{"formula": "ordered TaSi0.5Ge0.5", "sg": "Immm, No. 71", "xc": "vdW-DF-cx", "remark": "doubtful: it includes the strain energy of another functional's geometry", "enthalpy of formation [eV/atom]": -0.16}
{"formula": "hexagonal zinc(II) sulfide", "case": "+3% [1-100] uniaxial strain", "xc": "PBE", "electron effective mass m* [m_e]": 0.17, "expt.": "unstrained ZnS (P63mc): electron mass 0.28 m_e (experimental value quoted from Madelung's 1992 compilation)"}
{"formula": "ScNi", "sg": "Pm-3m, No. 221", "xc": "LDA", "average band velocity magnitude at E_F [10⁵ m/s]": 6.287}
{"formula": "In3SbBi2", "sg": "Pmm2, No. 25", "xc": "PBEsol", "a [Å]": 4.807, "length of lattice vector b [Å]": 14.71, "unit-cell edge length c [Å]": 4.877, "density ρ [g/cc]": 8.518, "mean NN distance [Å]": 3.056, "shortest Sb nearest-neighbour distance [Å]": 3.027}
{"formula": "Al2RhRu", "sg": "P4/mmm, No. 123", "xc": "PBEsol", "enthalpy of formation [eV/atom]": -0.90}
{"formula": "GeVCSn", "sg": "P3m1", "xc": "PBEsol", "enthalpy of formation [eV/atom]": 0.76}
{"formula": "ordered PbGe0.5Si0.5O4", "sg": "Pmmm, No. 47", "xc": "PBE", "enthalpy of formation [eV/atom]": -1.09}
{"formula": "cubic hafnium dioxide", "xc": "MS2", "remark": "doubtful: it includes the strain energy of another functional's geometry", "enthalpy of formation [eV/atom]": -3.63, "expt.": "HfO2 (monoclinic, P21/c): formation enthalpy -1113 kJ/mol (298 K)"}
{"formula": "NiMo", "sg": "P4/mmm, No. 123", "case": "biaxially strained by +0.8% in the (001) plane", "xc": "LDA", "volume [Å³/atom]": 12.5}
{"formula": "HfSi2GeO8", "sg": "P-1, No. 2", "xc": "LDA+U", "electron effective mass m* [m_e]": 0.50}
{"formula": "Ni2NCl", "sg": "P3m1", "xc": "PBE", "density of electronic states g(E) within roughly 0.2 eV on either side of the Fermi level [states/eV per atom]": 0.773, "average band velocity magnitude at E_F [10⁵ m/s]": 2.513}
{"formula": "TiPbLiH6", "sg": "P4/nmm, No. 129", "xc": "PET-OMat-S (machine-learned potential)", "maximum zone-centre phonon frequency ω_max of the modelled cell [cm-1]": 1797, "total energy with respect to the F-43m-ordered phase [meV per atom]": 27.59}